Compound, Space group, Case, experimental value, Method, Remark, Result
Hg2ZnSeTe2, "I-4m2, tetragonal", -, -, SevenNet-0+D3(BJ) (machine-learned potential), -, heat of formation -0.22 eV per atom
GeBi2Te4, -, "neutral Bi-on-Ge antisite in a sheet, under +1% of biaxial strain in its plane, 28-atom cell, from the pure elements", -, DFT (PBE), doubtful: it includes the strain energy of another functional's geometry, formation energy E_f 0.11 eV
CuAl3, "C2/m, monoclinic", "(0 1 0) facet, 6.9 Å film", -, r2SCAN meta-GGA, doubtful: it includes the strain energy of another functional's geometry, surface energy per unit area 1.08 J/m^2
MgZnO2, "P4/mmm, tetragonal", "(1 1 0) facet, 8.5 Å film", -, PBE+D4, -, conduction band minimum below the vacuum level 3.19 eV
MoW3Ge4Si4, "I4mm, tetragonal", -, -, AM05, -, density of states N(E) averaged over approximately EF ± 0.4 eV 0.185 states/eV per atom
NaHg2, "P6/mmm, hexagonal", "(10-10) facet, 17.9 Å film", "bulk NaHg2 (hexagonal, P6/mmm): band gap 0 eV (a metal, no gap)", DFT (PBE), -, calculated band gap 0.00 eV
In3GaSe4, "P3m1, trigonal", "neutral Ga monovacancy, 32-atom cell, from the pure elements", -, PBE+D3(BJ), -, formation energy E_f 2.22 eV
alumotantite (AlTaO4), -, "(0 1 0) facet, 16.9 Å film", -, HSE06@PBE, -, calculated band gap 5.25 eV
In2Te5, "I4/m, tetragonal", -, In2Te5 (C2/c): volume 35.19 Å³/atom (diffraction), DFT (PBEsol), -, cell volume per atom 33.2 Å3/atom
LiAsSe2, C2/m, "(110) surface, 5.4 Å film", -, MACE-MPA-0 (machine-learned potential), -, surface energy per unit area 0.08 J/m^2
SnSi7Ge8, "Pm, monoclinic", -, -, DFT (PBEsol), -, unit cell dimension a 6.865 Å; unit-cell parameter b 3.968 Å; unit-cell parameter c 13.15 Å
Al3PN2, "Cmc21, orthorhombic", "(1 1 0) facet, 10.1 Å film", -, PBE+D3(BJ), -, calculated smallest direct gap 2.481 eV